Simulation summary

Crystal & Symmetry & System & Method & Remark & Result & experimental value \\
\hline
Al$_{2}$TeS$_{4}$ & C2/m & on the lattice of In2TeS4 & HSE06+D3 & - & B$_{0}$ 8 GPa & - \\
InTi$_{3}$O & Cmcm & at 9 GPa & r²SCAN & - & length of lattice vector a 3.009 Å; b 10.86 Å; lattice constant c 8.637 Å; calculated density 6.458 g cm⁻³; mean nearest-neighbor separation 2.198 Å; d$_{min}$(O–first shell) 2.030 Å & - \\
SnCuAg$_{2}$S$_{4}$ & I$\bar{4}$2m & - & GGA-PBEsol & - & theoretical bandgap 0.0 eV & - \\
SnFe$_{3}$ & P6$_{3}$/mmc & - & r²SCAN & - & mean density of states in a window of roughly ±0.2 eV centred on E$_{F}$ 0.532 states/eV per atom; spin polarisation near the Fermi level -31.49 %; largest on-site spin moment 2.606 μ_B & ordered moment = 2.27 μB (single crystal, for Fe, 2 K, SQUID saturation magnetisation per Fe) \\
Al6PAs5 & R3 & - & r²SCAN & - & Debye temperature from elastic constants 420.9 K & - \\
SnCaBr$_{4}$ & C2/m & - & r2SCAN+rVV10 & - & minimum optical phonon frequency ω$_{min}$ at the Γ point (imaginary modes negative) 32.10 cm-1 & - \\
PtPdGe$_{2}$S$_{6}$ & Cm & - & r2SCAN-L & doubtful: it includes the strain energy of another functional's geometry & ΔH$_{f}$ -0.4 eV atom⁻¹ & - \\
GaAl$_{3}$La$_{4}$ & C2/m & - & GGA-PBEsol & - & Debye temperature from elastic constants 274.8 K & - \\
InAu$_{2}$Fe & Pmmm & -1.5% uniaxial strain along [100] & BEEF-vdW & - & theoretical bandgap 0.0 eV & - \\
Co6PtNi & Pmm2 & - & GGA-PBEsol & - & mean density of states in a window of roughly ±0.2 eV centred on E$_{F}$ 0.933 states/eV per atom; spin polarisation near the Fermi level -63.11 %; largest on-site spin moment 1.693 μ_B & - \\
PdSiTe & Pca2$_{1}$ & - & GGA-PBEsol & doubtful: the average over energy may be far from the value at the Fermi level itself, and can even change the other way & mean density of states in a window of roughly ±0.4 eV centred on E$_{F}$ 0.204 states/eV per atom & - \\
CuPbMg2O4 & Pmm2 & - & LDA & - & magnetic moment per atom 0.0 Bohr magnetons per atom & - \\